DFT results

Q: What does r²SCAN give for NaHSe in #11?
A: The volume is 19 Å³ per atom.

Task: estimate the r²SCAN result for Sr2TlBi5 in I4/mmm.
Answer: volume 32 Å³ per atom

Task: estimate the PBE result for Au4Cs2Si in #216.
Answer: volume 31 Å³ per atom

Q: What does r²SCAN+D4 give for H2S3Cl3F3 in P1 (no spin)?
A: The volume is 19 Å³ per atom.

Q: What does r²SCAN+D3 give for ZrSc2S5 in #12?
A: The volume is 22 Å³ per atom.

Q: What does r²SCAN give for Ag2Eu3 in #127?
A: The volume is 31 Å³ per atom.
In experiments on Ag2Eu3 (P4/mbm), the volume is 32.32 Å³/atom (diffraction).

Task: estimate the r²SCAN result for Al3RhMn6 in #166.
Answer: volume 14 Å³ per atom

Q: What does r²SCAN give for BiXeF7 in #11?
A: The volume is 21 Å³ per atom.

Q: What does PBE give for PtPbF6 in #166?
A: The volume is 14 Å³ per atom.

Task: estimate the r²SCAN result for Co2Fe2Si in #166.
Answer: volume 11 Å³ per atom

Q: What does r²SCAN+rVV10 give for IrLaI in #164?
A: The volume is 32 Å³ per atom.

Task: estimate the r²SCAN+rVV10 result for BaLu2Te4 in C2/m.
Answer: volume 37 Å³ per atom
In experiments on BaLu2Te4 (Pnma), the volume is 33.78 Å³/atom (293 K, diffraction).

Q: What does r²SCAN+U+rVV10 give for infinite-layer NiLaO2?
A: The volume is 13 Å³ per atom.

Task: estimate the HSE06 result for ordered K0.5Na0.5BF4 in #148.
Answer: volume 14 Å³ per atom

Task: estimate the r²SCAN+D4 result for (C2H6O)2(Br2) in C2/m.
Answer: volume 11 Å³ per atom

Q: What does r²SCAN+U give for NiAgF6 in #2?
A: The volume is 12 Å³ per atom.